First-principles data

MACE-MPA-0 (machine-learned potential) gives CsNa2As (Pmmn) a mean atomic volume of 34 Å³/atom.

rev-vdW-DF2 gives Ti4ZrSe10 (P-3m1) a formation energy from the elements of -1.2 eV per atom.

DFT-HSE06 gives wurtzite InAs (P6_3mc) (+4.5% shear strain between [0001] and [1-100]) a theoretical bandgap of 0.4 eV. Measurements on InAs (wurtzite, P63mc) find a band gap of 0.44 eV (nanostructure, 300 K, polarized photocurrent spectroscopy).

DFT-PBEsol predicts that TaCoNi2 (Amm2) (+1.5% biaxial strain in the (001) plane) has a 589 nm reflectivity of 61.87 %, a 589 nm refractive index of 4.778, an optical extinction coefficient at a wavelength of 589 nm of 4.090, a 193 nm refractive index of 1.154 and an optical extinction coefficient at a wavelength of 193 nm of 2.466.

DFT-PBEsol predicts that Sr2PtCoSi2 (P-4m2) (+1.6% biaxial strain in the (001) plane) has a mean atomic volume of 23 Å³/atom.

PBEsol+D3(BJ) gives demicheleite-(I) (BiSI) a conduction-band effective mass of 0.30 mₑ.

DD-PBE0 predicts that InAl5P2As4 (P3m1) (-1% biaxial strain in the (0001) plane) has an energy at which optical absorption first reaches 10 per micrometre of 3.115 eV, a 589 nm reflectivity of 27.79 %, a 589 nm refractive index of 3.228, an optical extinction coefficient at a wavelength of 589 nm of 0.070, a 193 nm refractive index of 1.632 and an optical extinction coefficient at a wavelength of 193 nm of 2.873.

PET-OMat-S (machine-learned potential) gives Rb2KAg3Sb2 (R-3m) (-1% biaxial strain in the (10-10) plane) a mean atomic volume of 35 Å³/atom.

r2SCAN-L gives rhombohedral DyOF a maximum spin magnetic moment on a single atom of 4.772 μB.

DFT-PBEsol gives MoCoGaC (P-6m2) a modulus of rigidity (Hill average) of 97.56 GPa, an aggregate Young's modulus Y (VRH) of 253.4 GPa, a relative energy E_rel (reference: P-3m1 structure) of 12.67 meV per atom, a Poisson's ratio (Voigt–Reuss–Hill average) of 0.298, a longitudinal wave speed cL in a polycrystal of 6.341 km/s and a transverse elastic wave velocity in the polycrystal of 3.399 km/s.

SevenNet-l3i5 (machine-learned potential) predicts that HfCuSi2 (P4/nmm) has an elastic stiffness c44 of 82.04 GPa, a Poisson's ratio (Voigt–Reuss–Hill average) of 0.297, a longitudinal wave speed cL in a polycrystal of 5.376 km/s, a transverse elastic wave velocity in the polycrystal of 2.891 km/s and a Debye temperature from elastic constants of 387.4 K.

PET-MAD-S 1.6 (machine-learned potential) gives Ir4CuZnGa2 (P4/mmm) a lowest zone-center optical phonon frequency (negative if imaginary) of 58.84 cm^-1.

r2SCAN+rVV10 predicts that In3GaN3Sb (P3m1) (+1.5% uniaxial strain along [0001], other dimensions held) has an average distance from each atom to its closest neighbor of 2.165 Å, a d_min(N–first shell) of 1.925 Å and a d_max from N to its first coordination shell of 2.214 Å.

DFT-r2SCAN gives Cd2Hg3S2Se3 (Cm) (-2.4% biaxial strain in the (100) plane) a lattice parameter a of 14.29 Å, a unit-cell edge length b of 4.193 Å, a c lattice constant of 10.25 Å, a density of 6.852 g cm⁻³, an average distance from each atom to its closest neighbor of 2.579 Å and a d_min(S–first shell) of 2.530 Å.

DFT-r2SCAN gives Mn3FeB3C (Pm) (+2.4% biaxial strain in the (001) plane) a magnetization M of 1.1 μB/atom.

DFT-r2SCAN gives RaCaScNbO6 (F-43m) a mean atomic volume of 14 Å³/atom.

DFT-r2SCAN gives ordered Ba0.5Sr0.5Cl2 (P4/mmm) a theoretical direct gap Eg,dir of 5.689 eV.

r2SCAN+D3(BJ) predicts that Se (C2/c) (-0.5% biaxial strain in the (001) plane) has a lattice parameter a of 20.20 Å, a unit-cell edge length b of 10.22 Å, a c lattice constant of 9.189 Å, a density of 4.489 g cm⁻³, an average distance from each atom to its closest neighbor of 2.347 Å and a d_min(Se–first shell) of 2.337 Å. When unstrained Se (grey, P3121) is measured, the density is 4.82 g/cm³ (293 K).

MACE-MPA-0 (machine-learned potential) predicts that CaMn2O3 (Cmmm) has a lowest zone-center optical phonon frequency (negative if imaginary) of -111.6 cm^-1.

SOGGA predicts that AgSbTe2 (Amm2) has a DOS within ~0.2 eV of EF of 0.417 states/eV per atom, a mean carrier speed at the Fermi energy of 6.857 10⁵ m/s, a modulus of rigidity (Hill average) of 20.80 GPa, an aggregate Young's modulus Y (VRH) of 56.48 GPa, a Poisson's ratio (Voigt–Reuss–Hill average) of 0.358 and a longitudinal wave speed cL in a polycrystal of 3.488 km/s. When AgSbTe2 (alloy, Fm-3m) is measured, the longitudinal speed of sound is 2.758 km/s (97% dense, ultrasonic pulse-echo).

DFT-r2SCAN predicts that Sc3HfAg4 (P4/mmm) has a DOS within ~0.2 eV of EF of 0.898 states/eV per atom, a modulus of rigidity (Hill average) of 28.96 GPa, an aggregate Young's modulus Y (VRH) of 78.85 GPa, an elastic stiffness c11 of 109.4 GPa, an elastic stiffness c12 of 87.62 GPa and an elastic stiffness c13 of 84.42 GPa.

DFT-r2SCAN predicts that Rb2CuPo2 (Ibam) has a density of 5.369 g cm⁻³, an average distance from each atom to its closest neighbor of 3.087 Å, a lattice parameter a of 7.617 Å, a unit-cell edge length b of 14.90 Å, a c lattice constant of 7.111 Å and a Cu-site bond length averaged over the 4 nearest neighbours of 2.713 Å.

DFT-r2SCAN gives Mg2TaO3 (C2/m) a mean atomic volume of 10 Å³/atom.

r2SCANh gives Ca2CdPBi (Cmc2_1) (-2.25% uniaxial strain along [100], other dimensions held) a theoretical bandgap of 0.9 eV.

HSE06+D3(BJ) gives C2H6O6 (P2_1/c) (remark: doubtful) a hole conductivity effective mass (directional harmonic mean) of 1.655 mₑ.

DFT-r2SCAN gives Ag2Cu7 (Immm) (remark: without LO-TO splitting) a highest optical phonon frequency at Γ of 251 cm^-1.

MACE-MPA-0 (machine-learned potential) predicts that Sc3Sb2Te (C2/m) (C2/m order) has a modulus of rigidity (Hill average) of 39.57 GPa, an aggregate Young's modulus Y (VRH) of 98.11 GPa, a highest phonon frequency at q = 0 for the cell used in the calculation of 197.1 cm^-1, an E − E(Immm ordering) of -1.481 meV per atom, a Poisson's ratio (Voigt–Reuss–Hill average) of 0.240 and a longitudinal wave speed cL in a polycrystal of 4.604 km/s.

GAM gives Cd4Hg2SeSTe4 (C222) (-0.5% biaxial strain in the (001) plane) a total energy per atom referenced to zero strain of 0.308 meV per atom and a mean in-plane stress (negative in compression) of -0.175 GPa.

MACE-MPA-0 (machine-learned potential) predicts that Rh5Cu4 (I4/mmm) (remark: without LO-TO splitting) has a highest optical phonon frequency at Γ of 193 cm^-1.

DFT-PBEsol gives CdZn6Se7 (R3m) (+1.5% biaxial strain in the (0001) plane, other dimensions held) a hole conductivity effective mass (directional harmonic mean) of 0.317 mₑ, a total energy per atom referenced to zero strain of 4.581 meV per atom and a mean in-plane stress (negative in compression) of 2.048 GPa.

EAM (force field) gives CoPd3Fe3 (R3m) a modulus of rigidity (Hill average) of 51.81 GPa, an aggregate Young's modulus Y (VRH) of 140.9 GPa, an elastic stiffness c11 of 265.3 GPa, an elastic stiffness c12 of 133.8 GPa, an elastic stiffness c13 of 110.4 GPa and an elastic stiffness c33 of 272.6 GPa.

DFT-r2SCAN gives Nb6Zn7 (R-3m) a formation energy from the elements of -0.2 eV per atom.